PS$_3$F (space group #7), +1.2% biaxial strain in the (100) plane
functional: r2SCAN+D3(BJ)
electron effective mass m*: 1.48 m0

AuRhSe2 (space group P63/mmc)
functional: r2SCAN meta-GGA
electron effective mass m*: 0.29 m0

titanium orthosilicate (space group #216)
functional: TASK
electron effective mass m*: 3.97 m0

C$_2$H$_8$FN$_4$O$_4$P (space group #9), -1.5% uniaxial strain along [001], other dimensions held
functional: r2SCAN+rVV10
remark: doubtful
electron effective mass m*: 3.32 m0

Au$_2$GaAsSe$_4$ (space group #82)
functional: DFT (PBEsol)
remark: doubtful: the gap is so narrow that the bands may be inverted
electron effective mass m*: 0.22 m0

Cu6SnMoS8 (space group F-43m), +5.4% shear strain between [110] and [001]
functional: SG4
electron effective mass m*: 0.18 m0

molybdenum(IV) selenide (space group #187), at 1.5 GPa
functional: r2SCAN+D3(BJ)
electron effective mass m*: 0.63 m0
observed: MoSe2 (1H monolayer, P63/mmc): electron mass 0.8 m_e (monolayer, temperature dependence of Shubnikov-de Haas oscillation amplitude)

Mg$_2$CdSn$_3$O$_6$ (space group #8)
functional: r2SCAN+D3(BJ)
electron effective mass m*: 0.29 m0